Calculations on ScAl3N4 (space group Pm-3m) with DFT (LDA) yield a Hill shear modulus of 206.1 GPa, an E_VRH of 485.1 GPa, a ΔH_mix relative to ScN (Fm-3m) and AlN (Fm-3m) of 167.0 meV atom⁻¹, a νH of 0.177, a vL (polycrystal) of 11.14 km/s and a transverse acoustic velocity vT in polycrystalline form of 6.982 km/s. Calculations on NbMo (space group Cmmm) with DFT-PBEsol yield a volume per atom of 16.3 Å³ per atom. With PET-MAD-S 1.6 (machine-learned potential), we obtain for GeP3 (germanium triphosphide) (space group R-3m) a volume per atom of 17.9 Å³ per atom. Experimentally, it has a volume of 17.81 Å³/atom (diffraction). Calculations on beta-Si3N4 (space group P63/m) with DFT-PBEsol yield a theoretical largest gap near EF of 3.969 eV and a theoretical HOMO-LUMO energy gap ΔEHL of 3.969 eV. When Si3N4 (amorphous) is measured, the band gap is 5.0 eV (298 K). With DFT-PBEsol, we obtain for Sc2MnS3 (space group Immm) (remark: not the ground state) a density of states N(E) averaged over approximately EF ± 0.4 eV of 0.506 states/eV per atom, a spin polarization around the Fermi energy of -20.06 %, a largest on-site spin moment of 3.904 μ_B, a free-carrier plasma energy averaged over all directions of 4.687 eV, a ⟨ρλ⟩ (orientational average) of 12.37 10⁻¹⁶ Ω m² and a ΔH_mix relative to ScS (Fm-3m) and MnS (Fm-3m) of -3.281 meV atom⁻¹. With DFT-PBEsol, we obtain for I(S) in a sheet of Al4Te2SeS (site fraction 1/4) (remark: doubtful: the k-mesh, or the interpolation on it, may be too coarse) a substitution energy of 1.41 eV. With GW (G0W0 from PBE), we obtain for low quartz (silica) a theoretical energy gap of 8.83 eV. Measurements on it find a band gap of 9.0 eV (quartz, approximate). Calculations on Ni3C (space group R-3c) with DFT-r2SCAN (remark: doubtful: it includes the strain energy of another functional's geometry) yield an E_f of 0.05 eV per atom. In the lab, Ni3C (hexagonal, R-3c) shows a formation enthalpy of 36 kJ/mol (298 K).